r2SCAN meta-GGA run on Cu2Sb-type MnFeAs (remark: the magnetic order is undecided) finished: largest site-resolved magnetic moment = 3.85 μB, μ_0M_s = 0.74 T, abs((N_↑ − N_↓)/(N_↑ + N_↓)) at EF = 54 %, lowest energy among non-FM spin configurations, referenced to FM = -117 meV per magnetic atom; vs experiment: ordered moment = 3.6 μB (Cu2Sb type, for Mn, M(II) site, mainly Mn)
r2SCAN meta-GGA run on MnAl3 (P42/mnm) finished: magnetic moment = 0.00 μB/atom
r2SCAN meta-GGA run on cesium auride (I4₁md, tetragonal) finished: mean atomic volume = 46.5 A^3/atom; vs experiment: CsAu (Pm-3m): volume = 38.60 Å³/atom (293 K, diffraction)
r2SCAN meta-GGA run on Cr2Ga2C (P63/mmc) finished: formation energy from the elements = -0.07 eV per atom
r2SCAN meta-GGA run on germanium nitride(001) slab (P2₁/m, monoclinic) finished: specific surface energy = 0.27 J/m^2
r2SCAN meta-GGA run on Ti₄VMoC₃N₃ (P6₃/mmc, hexagonal) finished: formation energy from the elements = -1.25 eV per atom
r2SCAN meta-GGA run on Mn₂Co₄Ga (R3̄m, rhombohedral) finished: volumetric mass density = 8.38 g cm⁻³, energy above the convex hull of competing phases = 24 meV atom⁻¹, E_coh = 4.20 eV per atom, DOS at EF = 0.38 per eV per atom
r2SCAN meta-GGA run on Ca₂ReO₄(010) slab (Pbca, orthorhombic) finished: specific surface energy = 1.32 J/m^2
r2SCAN+rVV10 run on MnNi₂Bi (P6₃/mmc, hexagonal) finished: mean atomic volume = 15.2 A^3/atom
r2SCAN+U+rVV10 run on CrC₃O₆ (Pnnn, orthorhombic) finished: formation energy from the elements = -1.44 eV per atom
HSE06 fit to orders, Monte Carlo run on MnFeO₃ (P1̄, triclinic), transition: Curie finished: TC from Jij fitted to HSE06 energies of spin configurations = 453 K; vs experiment: MnFeO3 (Ia-3): Curie temperature = 40 K (approximate)
r2SCAN+rVV10 run on arsenic pentachloride(210) slab (P4/nmm, tetragonal) (remark: perhaps lowered by a distortion) finished: specific surface energy = 0.13 J/m^2
r2SCAN meta-GGA run on ZnRh₂O₅ (Imm2, orthorhombic) finished: volumetric mass density = 6.91 g cm⁻³, energy above the convex hull of competing phases = 111 meV atom⁻¹, E_coh = 4.34 eV per atom, DOS at EF = 0.29 per eV per atom
HSE06+D3 run on Mg₃SbP (Pba2, orthorhombic) finished: computed min. direct gap = 1.72 eV, volumetric mass density = 3.14 g cm⁻³
r2SCAN+U+rVV10 run on NiIrCl5 (P-1) finished: computed min. direct gap = 1.08 eV
r2SCAN meta-GGA run on MoReOs₈ (Amm2, orthorhombic) finished: magnetic moment = 0.00 μB/atom
r2SCAN meta-GGA run on Hf₃TaFe₈ (P3m1, trigonal) finished: magnetocrystalline anisotropy field from self-consistent r2SCAN calculations = -3.1 T, hardness parameter κ from self-consistent r2SCAN calculations = 0.00, upper bound on the magnetic energy product calculated self-consistently with r²SCAN = 0 kJ/m³, magnetization μ_0M (r2SCAN) = 1.04 T
r2SCAN meta-GGA run on ScHf₂N (Immm, orthorhombic) finished: magnetic moment = 0.00 μB/atom
r2SCAN+U+rVV10 run on clinopyroxene zinc metasilicate (C2/c, monoclinic), no spin finished: volumetric mass density = 4.32 g cm⁻³; vs experiment: ZnSiO3 (ilmenite, R-3): density = 5.253 g/cm³ (X-ray density, powder X-ray diffraction)
r2SCAN meta-GGA run on ZrNbN₂ (R3̄m, rhombohedral) finished: shear modulus μ = 158.7 GPa, Young's modulus = 403 GPa
r2SCAN+U run on La2VO5 (P212121) (remark: the magnetic order is undecided) finished: magnetic moment = 0.12 μB/atom
r2SCAN meta-GGA run on NiPd₄(011̄2) slab (P3̄m1, trigonal) finished: electron work function = 5.02 eV
r2SCAN meta-GGA run on CuScO (R3, rhombohedral) finished: formation energy from the elements = -2.14 eV per atom
r2SCAN meta-GGA run on Ag₂Zn₃O₄ (P1, triclinic) finished: formation energy from the elements = -1.12 eV per atom